Experiment gives SnO2 (P42/mnm) a volume of 11.92 Å³/atom (diffraction). At the MACE-MPA-0 (machine-learned potential) level, scrutinyite-type tin dioxide shows a volume of 12.3 Å³ per atom.

At the PET-MAD-S 1.6 (machine-learned potential) level, ordered Mo$_{0.75}$W$_{0.25}$Si$_2$ (Immm) (remark: without LO-TO splitting) shows a top optical phonon of 432 cm⁻¹.

At the DFT (r2SCAN) level, O substituting for C ($\mathrm{O_{C}}$) (next to 2 Hf and 4 Ta) in C$_4$HfTa$_3$ (Pm$\bar{3}$m) (1 in every 16 substituted) (remark: doubtful) shows a substitution energy of -2.98 eV.

According to DFT (PBE), neutral antisite Ag on the In sublattice ($\mathrm{Ag_{In}}$) in Ag$_3$In (Cmmm) (32-atom simulation cell, +0.5% equibiaxial strain parallel to (110)) has a density of states within about 0.4 eV of the Fermi level of 0.284 states/eV per atom.

At the LAK level, Ta substituting for Ti ($\mathrm{Ta_{Ti}}$) in 211 MAX phase AlCTi$_2$ (1 in every 16 substituted) (remark: doubtful: it includes the strain energy of another functional's geometry) shows a substitution energy of 0.06 eV.

According to PET-MAD-S 1.6 (machine-learned potential), AuPdSn$_2$ (11$\bar{2}$0) (P$\bar{3}$m1) (8.3 Å thick) has a surface energy of 0.90 J/m².

When HfN (Fm-3m) is measured, the volume is 11.53 Å³/atom (diffraction). At the DFT (PBEsol) level, rock-salt HfN (Fm-3m) shows a volume of 11.3 Å³ per atom.

At the DFT (PBEsol) level, a sheet of ScSbSe2Te (remark: doubtful) shows an ionization potential of 4.66 eV.

According to DFT-LDA, cubic As1 Br3 Sr3 (Pm-3m) has a Poisson's ratio (Hill average) of 0.253, a longitudinal speed of sound in a polycrystal of 3.953 km/s, a transverse speed of sound in a polycrystal of 2.272 km/s and an elastic Debye temperature of 235.7 K.

According to DFT (PBEsol), the (100) surface of LaBiOSe2 (P4/nmm) (6.2 Å film) has a surface energy of 0.69 J/m².

At the PBE+D3(BJ) level, a neutral W-on-Mo antisite in WMoSe4 (P-6m2) (24-atom cell) shows a mean outward shift of the defect site's first shell of neighbours of 0.003 Å and a largest shift of a host atom of 0.005 Å.

According to DFT (r2SCAN), a neutral Ni vacancy in Be3Ni (I4/mmm) (36-atom cell, Be-rich) (remark: doubtful: it includes the strain energy of another functional's geometry) has a defect formation energy of 1.44 eV.

According to rev-vdW-DF2, a neutral S vacancy ($\mathrm{V_{S}}$) in NbSSe (P$\bar{6}$m2) (24-atom supercell) (remark: doubtful) has a density of states within about 0.4 eV of the Fermi level of 0.588 states/eV per atom.

According to DFT-LDA, a sheet of Sc5Cl8 (C2/m) (2 layers) has a density of states within about 0.2 eV of the Fermi level of 0.426 states/eV per atom.

When TiO2 (phase not stated) is measured, the electron affinity is 4.1 eV (from conduction band minimum versus vacuum). At the DFT-LDA level, titanium dioxide-B (1 0 0) (17.3 Å thick) shows an electron affinity of 5.00 eV.

According to rev-vdW-DF2, neutral interstitial Y ($\mathrm{Y_{i}}$) in YTaO$_4$ (yttrium tantalate) (P2$_1$) (24-atom supercell) has a net spin moment of the cell of 1 μB and a largest spin moment on one atom of 0.333 μB.

According to RPBE, the (100) surface of Ru2Ir (Immm) (9.5 Å film) has a density of states within about 0.2 eV of the Fermi level of 1.353 states/eV per atom.

At the DFT (PBEsol) level, Cd$_4$MgSSe$_4$ (Imm2) shows a lattice constant a of 4.257 Å, a lattice constant b of 4.260 Å, a lattice constant c of 29.81 Å, a density of 5.048 g/cm³, a mean distance to the nearest neighbour of 2.584 Å and a shortest distance between two atoms of 2.471 Å.

At the DFT (PBEsol) level, pyrite-type magnesium fluoride (0 0 1) (7.4 Å thick) shows an ionization potential of 8.16 eV.

At the DFT (PBEsol) level, the (11-20) surface of NiAs-type CrSb (P63/mmc) (5.9 Å film) shows a work function of 4.46 eV.

According to LAK, Re substituting for Mo in WMoS2Se2 (P-6m2) (1 in 4) (remark: doubtful: it includes the strain energy of another functional's geometry) has a substitution energy of 1.82 eV.

According to SevenNet-0 (machine-learned potential), Al$_4$As$_2$PSb (0 1 0) (Cm) (4.1 Å thick) has a surface energy of 0.46 J/m².

At the rev-vdW-DF2 level, neutral antisite As on the Al sublattice ($\mathrm{As_{Al}}$) in AlAs$_2$B (P$\bar{4}$m2) (32-atom supercell) shows a calculated gap between filled and empty levels of 0.000 eV.

At the DFT (PBEsol) level, the (100) surface of CoNiSi2 (Pmn21) (7.8 Å film) shows a mean distance to the nearest neighbour of 2.217 Å, a distance between the film's outermost nuclei of 6.085 Å and a shortest distance between two atoms of 2.172 Å.

In the lab, ZrO2 (phase not stated) shows an electron affinity of 2.5 eV. At the HSE06@PBE level, monoclinic zirconium dioxide (0 1 0) (P2$_1$/c) (5.2 Å thick) shows an electron affinity of 1.37 eV.

According to DFT (PBEsol), a neutral Hf-on-Ti antisite in a sheet of Hf2TiS6 (36-atom cell) has an ionization potential of 6.12 eV.

At the SevenNet-0 (machine-learned potential) level, neutral interstitial O ($\mathrm{O_{i}}$) in CsLiSO$_4$ (lithium cesium sulfate) (P6$_3$) (28-atom host supercell, chemical potentials taken from the elemental phases) shows a defect formation energy of 1.96 eV.

According to DFT (PBEsol), FeCoPtNi (Pm) has a volume of 11.9 Å³ per atom.

According to PBEsol+D3(BJ), a sheet of Sb2Te3 (R-3m) (1 layer) has an electron affinity of 4.02 eV.

According to DFT (PBEsol), a 2D slab of Se$_7$Ta$_2$TeV$_2$ has a net moment of 0.22 μB per atom.

At the DFT (r2SCAN) level, a (1 0 0) slab of CoB (cobalt monoboride) (Pnma) (10.2 Å thick) shows a surface energy of 3.33 J/m².

At the PW91 level, a (1 1 0) slab of NiSi (nickel monosilicide) (Pmmn) (8.9 Å thick) shows a density of states within about 0.2 eV of the Fermi level of 0.263 states/eV per atom.